DFT results

As2Se3 (C2/m), +2% uniaxial strain along [010] by r2SCAN+D3(BJ) → computed band gap Eg 0.65 eV [experiment: unstrained As2Se3 (amorphous): optical gap 1.76 eV (Tauc plot)]
tetragonal Cs2ScI5 (P4/mmm, tetragonal), uniaxial strain ∥ [001]: -0.75% by DFT-PBEsol → computed minimum direct band gap 1.883 eV
tetragonal BeAl2SiN4 (I-42m, tetragonal) by DFT-PBEsol → C33 337.1 GPa, C44 195.0 GPa, Poisson's ratio νH in the Hill approximation 0.233, vL (polycrystal) 11.03 km s⁻¹, transverse wave speed cT in a polycrystalline solid 6.505 km s⁻¹, Debye temperature (elastic) 1016 K
hexagonal BN, uniaxial strain ∥ [1-100]: -2.4% by rev-vdW-DF2 → strain-induced change in total energy 14.01 meV atom⁻¹, applied uniaxial stress (σ > 0 for tension) -20.89 GPa
monoclinic Sn4Se3SC4N4F4 (Pm, monoclinic), (001)-plane biaxial strain: +0.75% by DFT-HSE06 → computed minimum direct band gap 3.588 eV
orthorhombic Y2MnCuSi4 (Amm2, orthorhombic) by PBEsol+DMFT → largest paramagnetic-state d-shell local moment at long times 1.333 μB, max. d-shell μ_inst 2.224 μB, m*/m_band 1.906
monoclinic CuAg2VS3Se (Cm, monoclinic) by DFT-PBEsol (remark: doubtful) → conduction-band effective mass 1.86 m0
tetragonal VMnAl2 (P4/mmm, tetragonal), (001)-plane biaxial strain: +3% by DFT (LDA) → orbital magnetic moment of the most magnetic element 0.045 μB, strain-induced change in total energy 12.10 meV atom⁻¹, average of the two in-plane principal stresses (tension taken as positive) 4.812 GPa
lithium niobate-type TiFeO3 by DFT (LDA) → net magnetization 0.80 Bohr magnetons per atom
HfNb2Cu (P4/mmm) by PET-OMat-S (machine-learned potential) → formation energy per atom 0.11 eV/atom
cubic FeCo7 (Fm-3m, cubic), (001) in-plane biaxial strain of +2%, no out-of-plane cell relaxation by DFT-PBEsol → net magnetization 1.73 Bohr magnetons per atom
cubic Sn3P4 (P-43m, cubic) by DFT-PBEsol (remark: without LO-TO splitting) → highest Γ-point phonon frequency 307 cm⁻¹
monoclinic Ti2Ta3Si4 (P21/c, monoclinic) by DFT (LDA) → density of states within about 0.4 eV of the Fermi energy 0.452 states/eV per atom
GdNiO2 (P4/mmm) by PET-OMat-S (machine-learned potential) → mean atomic volume 12.2 Å3/atom
orthorhombic Mg2CdS2Te (Cmc21, orthorhombic) by DFT-r2SCAN → mean atomic volume 26.5 Å3/atom
cubic W3Pb (Pm-3n, cubic) by r2SCAN+rVV10 → mean atomic volume 17.0 Å3/atom
Hf3Mo2C3N2 (I4/mmm) by DFT-PBEsol → mean atomic volume 11.1 Å3/atom
α-UCdO4, (0001)-plane biaxial strain: +3% by DFT-r2SCAN → strain component in the direction normal to (0001) -3.801 %
monoclinic CsLiTeBr4Cl2 (C2, monoclinic), P = 8 GPa by DFT-r2SCAN (remark: doubtful) → conduction-band effective mass 1.79 m0
cubic Na3CaYSe4 (P-43m, cubic) by DFT-PBEsol → mean atomic volume 30.3 Å3/atom
tetragonal IrSi4O10 (P4/ncc, tetragonal) by rVV10 (remark: doubtful: two programs disagree under rVV10) → maximum local spin moment 1.421 μB
rhombohedral SmSeF (R-3m, rhombohedral) by DFT-PBEsol → density ρ 6.216 g/cm^3, average distance from each atom to its closest neighbor 2.448 Å, a 4.641 Å, length of lattice vector c 21.34 Å, mean distance between the selenium site and the 4 closest atoms 2.876 Å
orthorhombic Ti5Cu6Al (Immm, orthorhombic) by DFT-r2SCAN → density ρ 6.383 g/cm^3, average distance from each atom to its closest neighbor 2.562 Å, a 4.199 Å, lattice parameter b 6.435 Å, length of lattice vector c 12.47 Å, average distance from the Cu site to its first coordination shell 2.781 Å
NbCo6Ti5 (Cmmm) by DFT-r2SCAN → a 4.241 Å, lattice parameter b 12.73 Å, length of lattice vector c 6.022 Å, density ρ 7.005 g/cm^3, average distance from each atom to its closest neighbor 2.579 Å, shortest Co–neighbor distance in the first coordination shell 2.568 Å
Y2PN2 (I4/mmm) by DFT (LDA) → computed band gap Eg 0.00 eV
corundum-type In2O3 by HLE16 → conduction-band effective mass 0.23 m0 [experiment: In2O3 (Ia-3): electron mass 0.3 m_e (crystalline)]
tetragonal PdCoAu6 (I4/mmm, tetragonal) by MVS → net magnetization 0.27 Bohr magnetons per atom
GeSe2 (I-42d) by DFT-HSE06 → mean atomic volume 28.7 Å3/atom
cubic Lu3InC (Pm-3m, cubic), (110)-plane biaxial strain: +0.8% by PET-OMat-S (machine-learned potential) → strain-induced change in total energy 1.746 meV atom⁻¹, average of the two in-plane principal stresses (tension taken as positive) 1.586 GPa
C16H10HgN4S4 (C2) by HSE06+D3 → mean atomic volume 12.9 Å3/atom [experiment: volume 12.51 Å³/atom (105 K, diffraction)]
tetragonal AgCa2GaTe4 (I-42m, tetragonal) by SevenNet-0 (machine-learned potential) → C44 6.10 GPa, Poisson's ratio νH in the Hill approximation 0.405, vL (polycrystal) 3.001 km s⁻¹, transverse wave speed cT in a polycrystalline solid 1.197 km s⁻¹, Debye temperature (elastic) 120.0 K
Rb2GeH5F (I4mm), on the lattice of Rb2SiH5F by DFT-HSE06 → K0 19 GPa